Computed values

Crystal & Symmetry & System & Method & Remark & Result & lab value \\
\hline
Ni2Ga3 & P-3m1 & - & revPBE & - & cell volume per atom 14.6 A^3/atom & volume = 13.89 Å³/atom (diffraction) \\
RhCo & P3m1 & P3m1 order with 12% unlike pairs & PW91 & - & total magnetic moment per atom 0.86 μB per atom & - \\
BaSrNb2O6 & P4/mmm & +6.75% shear strain between [110] and [001] & GGA-PBEsol & - & DOS near EF (about ±0.2 eV) 0.250 states/eV per atom; energy relative to the unstrained structure 13.70 meV per atom; shearing stress 4.912 GPa & - \\
lead metaniobate & R3 & - & GGA-PBE & - & cell volume per atom 14.3 A^3/atom & PbNb2O6 (R3m): volume = 13.62 Å³/atom (diffraction) \\
FeCoPd2 & F-43m & on the lattice of FeCoNi2 & GGA-PBEsol & - & total magnetic moment per atom 1.23 μB per atom & - \\
Ti2NbN3 & C2/m & - & revPBE & doubtful: it includes the strain energy of another functional's geometry & formation energy -1.53 eV per atom & - \\
Tl3AlGa2S3Se3 & Cm & - & r2SCAN+D3(BJ) & - & cell volume per atom 25.7 A^3/atom & - \\
β-tridymite silicon dioxide & - & - & GGA-PBE & - & cell volume per atom 17.7 A^3/atom & volume = 15.23 Å³/atom (diffraction) \\
Hf2CoNiSi2 & R3m & +0.5% uniaxial strain along [0001] & revTPSS & - & DOS near EF (about ±0.2 eV) 1.045 states/eV per atom; electron spin polarization in an energy window around EF -35.66 %; largest atomic spin magnetic moment 0.472 Bohr magnetons & - \\
Al4P2AsSb & P-42m & -3.6% uniaxial strain along [110], other dimensions held & GFN1-xTB (tight binding) & - & lowest q = 0 optical phonon frequency ν_opt (minus sign if imaginary) 31.37 1/cm & - \\
Hf2NbTiO8 & P-42m & +0.75% biaxial strain in the (001) plane & GGA-PBEsol & doubtful: the cells may be in different spin or electronic states, so their differences needn't come from the stated change & c 4.922 angstrom; D_calc 8.210 g/cm3; ⟨dNN⟩ 1.958 angstrom; shortest center-to-vertex distance in the Ti coordination polyhedron 1.873 angstrom; longest Ti bond length in the first coordination shell 1.873 angstrom; strain along the (001) plane normal -0.796 % & - \\
copper gallium disulfide & P4/mmm & +1% uniaxial strain along [001] & GGA-PBEsol & without LO-TO splitting & ω_max(Γ) 305 1/cm & unstrained CuGaS2 (chalcopyrite, I-42d): highest zone-centre phonon = 372 cm⁻¹ (Raman spectroscopy) \\
YScIn4N6 & Cm & - & GGA-PBEsol & - & cell volume per atom 15.5 A^3/atom & - \\
PdNi3Si4 & Pm & +2% biaxial strain in the (001) plane & DFT-LDA & - & DOS near EF (about ±0.2 eV) 0.258 states/eV per atom; energy relative to the unstrained structure 8.150 meV per atom; mean in-plane stress (negative in compression) 5.332 GPa & - \\
carbon & Fd-3m & +1% biaxial strain in the (111) plane & PET-OMat-S (machine-learned potential) & without LO-TO splitting & ω_max(Γ) 1246 1/cm & unstrained C (diamond, Fd-3m): highest zone-centre phonon = 1332 cm⁻¹ (single crystal, Raman) \\
ZrTi2N3 & I4/mmm & - & MS2 & - & calculated Eg 0.00 eV & - \\
ordered Cs0.5Rb0.5I4 & Pc & +2% biaxial strain in the (001) plane, other dimensions held & HSE06@PBE & - & calculated minimum direct band gap 2.647 eV & - \\
Na3AsS4 & I-43m & - & GGA-PBEsol & without LO-TO splitting & ω_max(Γ) 393 1/cm & - \\
TaVO4 & Pmn2_1 & on the lattice of TaNbO4 & r²SCAN & - & DOS near EF (about ±0.4 eV) 0.295 states/eV per atom; electron spin polarization in an energy window around EF 76.19 %; largest atomic spin magnetic moment 1.460 Bohr magnetons & - \\
BP & - & sheet & HSE06@PBE & - & calculated Eg 1.36 eV & - \\
SnCdSe2 & P4/mmm & +2.4% uniaxial strain along [001], other dimensions held & r²SCAN & - & energy relative to the unstrained structure 4.717 meV per atom; longitudinal stress in uniaxial tension (+) or compression (−) 2.561 GPa & - \\
SrPbZr2O6 & Pmm2 & - & GGA-PBE & - & directional harmonic mean hole mass ⟨1/mh*⟩⁻¹ 0.850 mₑ & - \\
PdPtGe & Amm2 & +5.4% shear strain between [010] and [001] & GGA-PBEsol & - & ⟨dNN⟩ 2.493 angstrom; shortest center-to-vertex distance in the Pd coordination polyhedron 2.417 angstrom; longest Pd bond length in the first coordination shell 2.932 angstrom & - \\
boron nitride & - & atomically thin sheet, +3% biaxial strain in its plane & non-SCC DFTB+LJ (tight binding) & without LO-TO splitting & ω_max(Γ) 1146 1/cm & - \\